{"compound": "Sc5Bi4S", "space_group": "#71", "method": "r²SCAN", "formation enthalpy [eV atom⁻¹]": -1.04}
{"compound": "C6H16I2N2Pd", "space_group": "#15", "system": "pressure: 3 GPa", "method": "r²SCAN+rVV10", "cell parameter a [angstrom]": 7.541, "b [angstrom]": 14.21, "lattice parameter c [angstrom]": 9.791, "crystal density [g cm⁻³]": 3.161, "mean NN distance [angstrom]": 1.266, "shortest Pd nearest-neighbour distance [angstrom]": 2.107, "experiment": "C6H16I2N2Pd (C2/c): a = 7.927, b = 14.691, c = 10.531 Å (single crystal, 100 K, single-crystal X-ray diffraction, on the paper's own axes)"}
{"compound": "CdMnS2", "space_group": "Cm", "method": "SCAN", "remark": "doubtful", "m_h* (harmonic average over directions) [m_0]": 0.651}
{"compound": "Sr2ScO3F", "space_group": "#129", "method": "HSE", "computed electronic band gap [eV]": 5.22, "experiment": "Sr2ScO3F (K2MgF4-type layered perovskite, I4/mmm): band gap 5.38 eV (powder, diffuse reflectance spectroscopy)"}
{"compound": "Ti3Ag3Au", "space_group": "#38", "method": "MACE-MPA-0 (machine-learned potential)", "formation enthalpy [eV atom⁻¹]": -0.11}
{"compound": "TaW7", "space_group": "#65", "method": "PET-MAD-S 1.6 (machine-learned potential)", "bulk modulus B_0 [GPa]": 222}
{"compound": "In3Al2P5", "space_group": "#160", "method": "PET-OMat-S (machine-learned potential)", "volume [Å3/atom]": 24.1}
{"compound": "Hf3Zr3PdSb2", "space_group": "#189", "method": "HSE03+SOC", "computed electronic band gap [eV]": 0.00}